DFT results

AuAsP2O7 in C2 by PBE0@PBE → theoretical minimum vertical band gap 4.791 eV
W2Ta2GeSi7 in Pm by r2SCAN (remark: doubtful: it includes the strain energy of another functional's geometry) → enthalpy of formation -0.28 eV/atom
orthorhombic Hf2LaNaO6 in Amm2 by PBE → enthalpy of formation -3.28 eV/atom
monoclinic Fe4GdO7Sr in P21 by PBE+U → V/N 14.2 Å³/atom
hexagonal ordered W0.5Mo0.5S2 in P-6m2 by rev-vdW-DF2 → mass per unit volume 6.296 g/cm3, average nearest-neighbor distance 2.413 Å, a 3.170 Å, lattice parameter c 12.37 Å, average of the 3 shortest interatomic distances from the S site 2.413 Å
monoclinic MoS4Se4W3 in Pm by HSE06@PBE → theoretical bandgap 1.19 eV
NiCu2 in Fm-3m by PBEsol → V/N 13.1 Å³/atom
trigonal CNbSiSn in P3m1 by PBE → enthalpy of formation 0.67 eV/atom
orthorhombic Co3Fe5Ni2 in Cmmm, (001)-plane biaxial strain: +2% by PW91 → DOS within ~0.2 eV of EF 1.012 states/eV per atom, spin polarization around the Fermi energy -54.63 %, largest atomic spin magnetic moment 2.618 μ_B
anhydrite II (calcium sulfate), uniaxial [100] strain of -0.8% by HSE06@PBE → theoretical minimum vertical band gap 8.664 eV
fcc niobium by PW91 → DOS within ~0.2 eV of EF 1.546 states/eV per atom, Fermi velocity averaged over the Fermi surface 4.896 10⁵ m/s
3R-copper indium oxide by PBE → theoretical minimum vertical band gap 0.585 eV
MoReS4, two-dimensional (2D) nanosheet by PBEsol+SOC → E_vac − EF 4.48 eV
tetragonal O2SiTi2 in I-4m2 by PBE+D3(BJ) → enthalpy of formation -1.55 eV/atom
monoclinic FeLiO6Si2 in C2/c by r2SCAN → theoretical E_CBM − E_VBM over the mesh k-points only (may exceed the true Eg, taken as 0 if below 0.1 eV) 2.16 eV
rhombohedral Al3As5GaIn in R3m, (0001)-plane biaxial strain: +0.75% by PBE → harmonic average of the effective mass of holes over crystal directions 0.123 m_e, E_strain 1.182 meV per atom, mean biaxial stress (tension positive) 1.007 GPa
tetragonal ordered Hf0.5Zr0.5C in P4/mmm by PET-MAD-S 1.6 (machine-learned potential) → V/N 12.8 Å³/atom
rhombohedral AgLaO2 in R-3m, +2% strain along [0001], no Poisson relaxation by LDA (remark: without LO-TO splitting) → highest phonon wavenumber at q = 0 (without LO–TO splitting) 578 cm-1
Bi2Te4Zn, two-dimensional (2D) nanosheet, ε_biax = +2.4% in plane by HSE06@PBE → theoretical bandgap 0.97 eV
monoclinic N4NbRu2V in Cm by PBE → V/N 10.0 Å³/atom
cubic CSi7 in P-43m by PBEsol → bulk modulus K 110 GPa
monoclinic C3Si3Ta5Zr in Cm by PBEsol → DOS within ~0.4 eV of EF 0.407 states/eV per atom
monoclinic Ge2N4Sn in P21/m by PBEsol → V/N 13.7 Å³/atom
tetragonal BaMn2As2 (barium manganese arsenide) in I4/mmm by PBE (remark: not the ground state) → DOS within ~0.2 eV of EF 0.721 states/eV per atom, spin polarization around the Fermi energy -17.55 %, largest atomic spin magnetic moment 2.060 μ_B; vs measured: ordered moment = 3.9 μB (ThCr2Si2 type, for Mn)